| crystal | symmetry | case | functional | remark | result | experiment |
|---|---|---|---|---|---|---|
| Co4Sc5Sb | P4/mmm, tetragonal | no spin | PBEsol+SOC | - | density of electronic states g(E) within roughly 0.4 eV on either side of the Fermi level 0.587 states/eV per atom; ΔE vs. the FM-initialized calculation 2.93 meV per Co atom | - |
| Xe | Fm-3m, cubic | started as R-3m | HSE06+D3 | doubtful: two programs disagree under rVV10 | mean atomic volume 72.4 Å3/atom | - |
| Co2TiZr | Fm-3m, cubic | -2.4% biaxial strain in the (111) plane | WC | - | net spin moment 0.36 μB per atom | - |
| IrSbTe | Pmn21 | - | DFT (r2SCAN) | - | cell length a 4.071 angstrom; lattice parameter b 5.319 angstrom; cell length c 6.436 angstrom; D_calc 10.52 g/cc; mean distance to the closest neighbouring atom 2.637 angstrom | IrSbTe (pyrite type, P213): density 11.2 g/cm³ (298 K, ordered, X-ray density) |
| AgTa2 | Fmmm, orthorhombic | - | DFT (PBEsol) | - | density of electronic states g(E) within roughly 0.2 eV on either side of the Fermi level 0.672 states/eV per atom; Fermi velocity averaged over the Fermi surface 4.555 10⁵ m/s | - |
| Sr2CaPBi | P4/mmm, tetragonal | at 6 GPa | HSEsol | - | calculated smallest direct gap 0.462 eV | - |
| C10H24Cu2N4O8 | P-1, triclinic | at 0.5 GPa | r2SCAN+D3(BJ) | not the ground state | mean atomic volume 8.1 Å3/atom | C10H24Cu2N4O8 (P-1) at ambient pressure: volume 8.57 Å³/atom (123 K, diffraction) |
| Sc5Ga3N7P | P3m1, trigonal | - | SG4 | - | mean atomic volume 14.0 Å3/atom | - |
| CsLaSe2 | R-3m, rhombohedral | - | AM05+U | - | m_h* (harmonic average over directions) 0.629 m₀ | - |
| NbZr5Si4 | P4/m, tetragonal | - | DFT (PBEsol) | - | density of electronic states g(E) within roughly 0.2 eV on either side of the Fermi level 0.631 states/eV per atom | - |
| Cu3PTe4 | P-43m | - | hybrid DFT (HSE06) | - | calculated band gap E_g 0.00 eV | - |
| InZn2Pd3 | P4/mmm, tetragonal | - | DFT (PBEsol) | - | mean atomic volume 14.9 Å3/atom | - |